Simulation summary

Compound & Symmetry & System & Method & Remark & Result & experimental value \\
\hline
tetragonal Li2TlBiO4 & I-42m, No. 121 & - & r²SCAN & - & atomic volume 13.1 A^3/atom & - \\
L12 Pt3Cd & - & - & GGA-PBEsol & - & DOS within ~0.2 eV of EF 0.905 states/eV per atom; avg. Fermi velocity vF 4.369 10⁵ m/s & - \\
kesterite CZGeS & - & - & DD-PBE0+SOC & - & theoretical band gap Eg 1.67 eV & band gap 2.25 eV (single crystal, spectroscopic ellipsometry at room temperature) \\
monoclinic V2W & C2/m, No. 12 & - & MACE-MPA-0 (machine-learned potential) & - & max. Γ phonon freq. (computed cell) 280.2 cm^-1 & - \\
LiZrRuAs & F-43m & - & HSE & - & formation energy -0.79 eV per atom & - \\
tetragonal Sr2In2O5 & I-42m, No. 121 & in the unit cell of Ba2In2O5 & HLE16 & - & theoretical Eg (direct) 2.518 eV & - \\
tetragonal Li2CaOTe & P4/mmm, No. 123 & - & HSE & - & atomic volume 17.4 A^3/atom & - \\
orthorhombic RbKCl2F2 & Cmcm, No. 63 & - & r²SCAN & - & mean bond length at the K site for 5-fold coordination 2.724 angstrom & - \\
monoclinic barium diazide & P21/m, No. 11 & - & SCAN+rVV10 & - & atomic volume 15.8 A^3/atom & - \\
trigonal TiVI6 & P-31m, No. 162 & - & rVV10 & not the ground state & magnetization M 0.35 μ_B/atom & - \\
tetragonal VCuGa2 & P4/mmm, No. 123 & - & r2SCAN+D3(BJ)-ATM & - & theoretical band gap Eg 0.00 eV & - \\
MgAu2F8 & C2/m & - & rVV10 & - & theoretical band gap Eg 1.47 eV & - \\
rhombohedral VFeF6 & R-3, No. 148 & (0001) plane strained biaxially by +2%, remaining dimensions unchanged & HSE & doubtful: the cell's symmetry or starting geometry may have kept it from a lower structure & theoretical band gap Eg 2.23 eV & - \\
tetragonal dilithium oxide & P42/mnm, No. 136 & - & r²SCAN & - & total (electronic + ionic) dielectric constant 7.1 & Li2O (Fm-3m): static permittivity 8.1 (single crystal, 298 K) \\
RbVCl3 & P63/mmc & - & LDA & not the ground state; without LO-TO splitting & highest-frequency Γ mode without LO–TO splitting 359 cm^-1 & - \\
tetragonal CdAl2Te4 & I422, No. 97 & - & GGA-PBEsol & - & lowest optical-branch frequency at the BZ center (negative for an imaginary mode) -53.33 cm^-1 & - \\
orthorhombic FeCoB2 & Imm2, No. 44 & in the unit cell of FeRuB2 & HISS & - & magnetization M 0.75 μ_B/atom & - \\
Ga2O3 & R3m & - & GGA-PBEsol & - & atomic volume 10.3 A^3/atom & Ga2O3 (C2/m): volume 10.44 Å³/atom (273 K, diffraction) \\
Sc3PtIn2 & P4/mmm & - & HSE & doubtful & DOS within ~0.2 eV of EF 0.320 states/eV per atom & - \\
cubic Cd7Sn & Fm-3m, No. 225 & in the unit cell of Ag7Sn & HSE & - & lowest optical-branch frequency at the BZ center (negative for an imaginary mode) 69.51 cm^-1 & - \\
monoclinic CdZn5SSe5 & Cm, No. 8 & - & PET-OMAD-S (machine-learned potential) & - & atomic volume 22.7 A^3/atom & - \\
Ba2Sc2O5 & P4/mmm & at 6 GPa & LDA & without LO-TO splitting & highest-frequency Γ mode without LO–TO splitting 809 cm^-1 & - \\
rhombohedral Cd3ZnSeTe3 & R3m, No. 160 & - & PET-OMAD-S (machine-learned potential) & without LO-TO splitting & highest-frequency Γ mode without LO–TO splitting 213 cm^-1 & - \\
orthorhombic EuMg2Au & Cmcm, No. 63 & - & GGA-PBEsol & - & DOS within ~0.4 eV of EF 1.830 states/eV per atom; spin polarisation in the vicinity of the Fermi level 71.98 %; maximum local spin moment 6.795 μB & - \\